Computed values

1. HfZrTiN3 in P3m1, +0.5% biaxial strain in the (0001) plane: PET-OMat-S (machine-learned potential) volume 11.2 Å3/atom
2. TiNb2MoN4 in P3m1, -0.5% biaxial strain in the (11-20) plane: DFT (PBE) volume 10.4 Å3/atom
3. orthorhombic HfSn3S4O4 in Cmmm: DFT (PBE) volume 17.4 Å3/atom
4. tetragonal CoNi3Si8 in P4/mmm: PET-OMAD-S (machine-learned potential) volume 12.8 Å3/atom
5. WMoRu5Ir in Amm2: DFT (r2SCAN) volume 14.1 Å3/atom
6. KAlHf2O6 in P4/mmm: MACE-MPA-0 (machine-learned potential) volume 13.8 Å3/atom
7. Cs2SnI6 in Fm-3m, +1% uniaxial strain along [001]: DFT (r2SCAN) volume 46.3 Å3/atom; vs lab value: unstrained Cs2SnI6 (Fm-3m): volume = 43.67 Å³/atom (293 K, diffraction)
8. tetragonal Ni2CuZn3 in P4/mmm, -1% isotropic strain within the (110) plane: PET-OMat-S (machine-learned potential) volume 12.2 Å3/atom
9. orthorhombic ZrTiSiGe in Pmmm: DFT (PBE) volume 17.3 Å3/atom
10. CuAu-ordered GaAlAs2 in P-4m2: LAK volume 23.7 Å3/atom
11. rutile-type ZrO2 in P4_2/mnm: MACE-MPA-0 (machine-learned potential) volume 13.3 Å3/atom; vs lab value: ZrO2 (P21/c): volume = 11.88 Å³/atom (diffraction)
12. cubic MnFeCoSn in F-43m, -0.75% [110] uniaxial strain: DFT (PBEsol) volume 12.7 Å3/atom
13. SnGe5Si2 in P3m1: PET-OMat-S (machine-learned potential) volume 24.3 Å3/atom
14. rhombohedral Ca3BN2Br3 in R32, +1% isotropic strain within the (0001) plane: DFT (PBEsol) volume 24.4 Å3/atom
15. ferroelectric LiNbO3 in R3c, starting from the monoclinic Cc structure: DFT (PBEsol) volume 10.5 Å3/atom; vs lab value: volume = 10.62 Å³/atom (diffraction)
16. tetragonal CeMoSi in P4/nmm: DFT (PBEsol) volume 19.4 Å3/atom
17. cubic ZrMg2 in Fd-3m: MACE-MPA-0 (machine-learned potential) volume 22.4 Å3/atom
18. hexagonal BAs in P6_3/mmc: DFT (LDA) volume 17.7 Å3/atom; vs lab value: BAs (F-43m): volume = 13.63 Å³/atom (diffraction)
19. cubic Ca4GeBr4 in P-43m: PET-OMat-S (machine-learned potential) volume 36.2 Å3/atom
20. tetragonal RbGaF4 in I-4m2: DFT (LDA) volume 15.8 Å3/atom
21. rhombohedral LiIn in R-3m: PBEsol+SOC volume 20.7 Å3/atom; vs lab value: LiIn (Fd-3m): volume = 19.53 Å³/atom (diffraction)
22. orthorhombic ZrGeO4 in Pmn2_1, +3% isotropic strain within the (100) plane: MS2 volume 11.7 Å3/atom; vs lab value: unstrained ZrGeO4 (I41/a): volume = 10.41 Å³/atom (diffraction)
23. tetragonal Ba2SnTiO6 in P4/mmm, -1.5% isotropic strain within the (110) plane: DFT (PBEsol) volume 13.1 Å3/atom
24. wurtzite GaAs, +2.4% isotropic strain within the (0001) plane: DFT (r2SCAN) volume 23.7 Å3/atom; vs lab value: unstrained GaAs (F-43m): volume = 22.59 Å³/atom (diffraction)
25. tetragonal RuFe2Pd in P4/mmm, -1.5% isotropic strain within the (100) plane: MACE-MPA-0 (machine-learned potential) (remark: not the ground state) volume 13.7 Å3/atom
26. TaCo3 in R-3m, +3% uniaxial strain along [0001]: DFT (PBEsol) volume 11.7 Å3/atom; vs lab value: unstrained TaCo3 (R-3m): volume = 12.21 Å³/atom (diffraction)
27. Mg5Co9P7 in P-6, -1% uniaxial strain along [0001]: PET-OMat-S (machine-learned potential) volume 12.5 Å3/atom
28. tetragonal TaTi4C5 in I4/mmm, -0.8% isotropic strain within the (100) plane: DFT (PBE) volume 10.3 Å3/atom
29. rhombohedral Sn2Si3C4Ge in R3m: rev-vdW-DF2 volume 14.8 Å3/atom
30. Pb2ZrTiO6 in Fm-3m, at 2.5 GPa: DFT (PBEsol) volume 12.9 Å3/atom
31. rhombohedral SnGeSe2 in R-3m: rev-vdW-DF2 volume 25.8 Å3/atom
32. orthorhombic PtPdSi2 in Pmn2_1, +1.5% [010] uniaxial strain: DFT (PBEsol) volume 14.8 Å3/atom